Computed values

1. ScInPbCl6 [P312]: LDA (remark: doubtful: it relaxed to a cell whose proportions differ from the given one's by over 8%; without LO-TO splitting) maximum zone-center phonon frequency (no LO-TO splitting) 287 1/cm
2. MgGd3O [Pm-3m]: MACE-MPA-0 (machine-learned potential) (remark: not the ground state) lowest Γ-point phonon frequency excluding acoustic modes (imaginary reported as negative) 83.31 1/cm
3. In4NAs2Sb [R3m]: HSE06 average DOS within approximately ±0.2 eV of the Fermi level 0.097 states/eV per atom
4. Si7C [P-4m2]: M06-SX (remark: doubtful) computed smallest valence-to-conduction band gap at the same k-point 0.208 eV
5. ZnS [P3m1]: HSE06 computed smallest valence-to-conduction band gap at the same k-point 3.413 eV; vs experiment: ZnS (zincblende, F-43m): band gap = 3.8 eV (direct)
6. hexagonal Pd2Ge: BEEF-vdW average DOS within approximately ±0.4 eV of the Fermi level 0.259 states/eV per atom
7. TiCu3 [Pm-3m]: EAM (force field) bulk modulus B_0 74 GPa
8. Hg3ZnSe4 [I-42m]: HSE06 computed band gap 0.36 eV
9. CaPtAl [P-62m]: HSE06 (remark: without LO-TO splitting) maximum zone-center phonon frequency (no LO-TO splitting) 339 1/cm
10. Rb3CuI2 [Immm], +1% biaxial strain in the (001) plane: DD-RSH-CAM computed band gap 3.69 eV
11. Bi2InTe2Se2Cl [Cm]: PBEsol ρ_calc 7.165 g cm⁻³, mean distance to the closest neighbouring atom 2.853 angstrom, cell parameter a 13.33 angstrom, b-axis length 4.164 angstrom, unit-cell edge length c 9.349 angstrom, β (conventional cell) 118.8 degrees
12. CrMnAl [I4mm]: HSE06 average DOS within approximately ±0.2 eV of the Fermi level 0.413 states/eV per atom, Fermi velocity averaged over the Fermi surface 4.094 10⁵ m/s, polycrystalline shear modulus in the Voigt-Reuss-Hill approximation 147.0 GPa, VRH-averaged elastic modulus E 360.1 GPa, second-order elastic constant C11 426.0 GPa, second-order elastic constant C12 96.22 GPa
13. HgZn4Te5 [R3m]: Stillinger-Weber (force field) cell volume per atom 29.4 Å³ per atom
14. Sn2ScSbS5 [R3m]: r²SCAN+rVV10 enthalpy of formation -0.91 eV/atom
15. ScRhPtAu [Pmmm]: SCAN+rVV10 average DOS within approximately ±0.2 eV of the Fermi level 0.732 states/eV per atom, Fermi velocity averaged over the Fermi surface 3.460 10⁵ m/s
16. BaMnGe [P4/nmm], at 4 GPa: WC average DOS within approximately ±0.2 eV of the Fermi level 0.874 states/eV per atom, spin polarisation in the vicinity of the Fermi level -30.24 %, largest single-site spin moment (m_max) 2.214 μB; vs experiment: BaMnGe (P4/nmm) at ambient pressure: ordered moment = 3.7 μB (powder, for Mn, neutron diffraction)
17. BeZnS2 [P-4m2], under uniaxial strain of -1.5% in the [001] direction: optB88-vdW cell volume per atom 17.0 Å³ per atom
18. Cd2HgZn3S6 [P3m1], biaxial ε_∥ = +1%, (10-10) plane: PBEsol lowest Γ-point phonon frequency excluding acoustic modes (imaginary reported as negative) 24.39 1/cm
19. W2MnCo3Ga2 [I4mm]: MACE-MPA-0 (machine-learned potential) cell volume per atom 12.6 Å³ per atom
20. Ca4SnP [P4/mmm]: PBEsol cell volume per atom 30.0 Å³ per atom
21. GdNbO4 [I41/amd]: PBE0 cell volume per atom 15.0 Å³ per atom
22. Sr2LuAgF8 [I4/mmm]: PBEsol cell volume per atom 14.8 Å³ per atom
23. hexagonal ZrO [P-62m]: r²SCAN-L average DOS within approximately ±0.4 eV of the Fermi level 0.067 states/eV per atom
24. NaSr2Nb3O10 [P4/mmm]: r2SCAN ρ_calc 4.561 g cm⁻³, mean distance to the closest neighbouring atom 2.075 angstrom, cell parameter a 3.917 angstrom, unit-cell edge length c 15.12 angstrom, mean distance between the sodium site and the 8 closest atoms 3.104 angstrom
25. Ga2AlBP4 [P-42m]: PBEsol (remark: without LO-TO splitting) maximum zone-center phonon frequency (no LO-TO splitting) 590 1/cm
26. InAl2P2Bi [I-4m2]: HSE06 computed smallest valence-to-conduction band gap at the same k-point 1.099 eV
27. VGaO2 [R-3m]: rMS-RPBEl (remark: doubtful: the cells may be in different spin or electronic states, so their differences needn't come from the stated change) cell volume per atom 11.4 Å³ per atom
28. BaSrSeSO8 [P3m1], biaxial ε_∥ = +0.5%, (10-10) plane: PBEsol (remark: without LO-TO splitting) maximum zone-center phonon frequency (no LO-TO splitting) 1135 1/cm
29. KRbTlI3 [C2/c]: r2SCAN (remark: doubtful) m_h* (harmonic average over directions) 1.018 m0
30. In3Al3P2Sb4 [P3m1]: PET-MAD-S 1.6 (machine-learned potential) enthalpy of formation -0.27 eV/atom
31. Li3Ga [Fm-3m]: HSE06 lowest Γ-point phonon frequency excluding acoustic modes (imaginary reported as negative) 205.1 1/cm
32. Ta5NbCd3Ag [Amm2]: LDA (remark: doubtful: it includes the strain energy of another functional's geometry) formation energy referenced to the Amm2 phases of Ta6Cd3Ag and Nb6Cd3Ag 4.941 meV atom⁻¹